formula  space group  system  functional  remark  result  lab value
AgNaO2  C2/c  -  HSEsol+SOC  without LO-TO splitting  highest optical phonon frequency at Γ 629 1/cm  -
Ni5SiAs  P4/mmm  -  HSE06 hybrid DFT  -  enthalpy of formation -0.37 eV/atom  -
ordered In0.5Al0.5Te  Cm  -  MS1  -  theoretical band gap Eg 0.46 eV  -
1T-palladium ditelluride  -  under uniaxial strain of -2% in the [11-20] direction  LDA+SOC  -  N(E) within ~0.2 eV of EF 0.511 states/eV per atom; Fermi-surface average of vF 5.959 10⁵ m/s  -
Al3GaP3Sb  Pmm2  -  r2SCAN meta-GGA  doubtful  orientationally averaged electronic relative permittivity εr,∞ 8.739; orientationally averaged refractive index in the long-wavelength limit 2.956  -
LiScAlBiO6  R3  +1.5% uniaxial strain along [1-100]  SOGGA  -  theoretical band gap Eg 1.28 eV  -
Al3Ga2PSb4  R3m  -  HISS  -  theoretical lowest direct bandgap 1.011 eV  -
GaZnTiMg  Pmmm  -  r2SCAN meta-GGA  -  N(E) within ~0.2 eV of EF 0.424 states/eV per atom; Fermi-surface average of vF 4.629 10⁵ m/s; ħω_p (directional average) 4.256 eV; (ρλ)_avg over directions 15.18 10⁻¹⁶ Ω m²  -
Zn6ZrSc2  P6/mmm  -  MACE-MPA-0 (machine-learned potential)  -  VRH shear modulus G 52.49 GPa; VRH-averaged elastic modulus E 128.5 GPa; elastic constant C11 179.1 GPa; elastic constant C12 45.30 GPa; elastic constant C13 43.40 GPa; elastic constant C33 101.3 GPa  -
RuLaBN  P4/nmm  -  r2SCAN meta-GGA  -  N(E) within ~0.2 eV of EF 0.418 states/eV per atom  -
Cd4SnSe5  I-4  +3% (001) biaxial strain, out-of-plane dimension fixed  r2SCAN meta-GGA  -  theoretical lowest direct bandgap 1.658 eV  -
PdNbSi  P63/mmc  -  DFT (PBEsol)  -  enthalpy of formation -0.55 eV/atom  -
ZrTa2Ru  P4mm  -  DFT (PBEsol)  -  enthalpy of formation -0.24 eV/atom  -
NbZrGe2Sb2  P4mm  biaxially strained by -2% in the (001) plane  r2SCAN+D3(BJ)  -  theoretical band gap Eg 0.00 eV  -
RbScPH  P63mc  -  PET-OMAD-S+D3(BJ) (machine-learned potential)  -  enthalpy of formation -0.62 eV/atom  -
RhRuHfMg  F-43m  -  PET-MAD-S 1.6 (machine-learned potential)  -  bulk modulus B0 155 GPa  -
MgScCo3Ni  R3m  -  OFR2  -  net magnetic moment μ 0.61 μB/atom  -
tin dioxide (SnO2)  C2/m  -  rigid-ion Morse (force field)  -  V/N 13.9 Å^3/atom  SnO2 (P42/mnm): volume = 11.91 Å³/atom (diffraction)
AgAuSn  I4mm  -  HISS  -  V/N 19.9 Å^3/atom  -
Pd3Mn  R-3m  -  DFT (PBEsol)  -  net magnetic moment μ 1.10 μB/atom  -
GaCaH5  F-43m  -  r2SCAN meta-GGA  -  electron effective mass m* 0.43 m_e  -
lanthanum(III) selenide (La2Se3)  Fddd  -  HSE06 hybrid DFT  -  enthalpy of formation -2.23 eV/atom  La2Se3 (I-43d): formation enthalpy = -223 kcal/mol (298 K)
Cd3Be2SSe4  Imm2  -  DFT (PBEsol)  without LO-TO splitting  highest optical phonon frequency at Γ 505 1/cm  -
InMn  P6/mmm  +2% uniaxial deformation along [11-20], cell otherwise fixed  PBEsol+DMFT  -  largest local d moment surviving at long times in the paramagnet 3.501 μB; largest instantaneous d-shell magnetic moment 3.650 μB  -
Ni2KSe2  I4/mmm  at a pressure of 8 GPa  mBEEF  -  N(E) within ~0.2 eV of EF 0.917 states/eV per atom  -
TaScCa2O6  R-3  -  M11  -  theoretical lowest direct bandgap 10.98 eV  -
GaAuSe2O8  C2/m  -  HSE12s  -  electron effective mass m* 0.47 m_e  -
ordered Mg0.75Hg0.25S  P-43m  biaxially strained by +1% in the (110) plane  HSE06 hybrid DFT  -  theoretical band gap Eg 2.89 eV  -
thallium hexafluoroarsenate (TlAsF6)  R-3  +3% (11-20) biaxial strain, out-of-plane dimension fixed  HSE06 hybrid DFT  -  theoretical band gap Eg 6.40 eV  -
Si2S3O  C2  biaxially strained by +3% in the (010) plane  HSE06+BSE  -  binding energy of the first direct exciton 0.594 eV; E_opt (first bright exciton) 3.870 eV; 589 nm refractive index with excitonic contributions included 2.261  -
Y3PdZn3Si2  P-62m  -  DFT (PBEsol)  -  V/N 18.6 Å^3/atom  -
trigonal barium disilicide  -  -  DFT-LDA  -  V/N 24.0 Å^3/atom  volume = 25.20 Å³/atom (diffraction)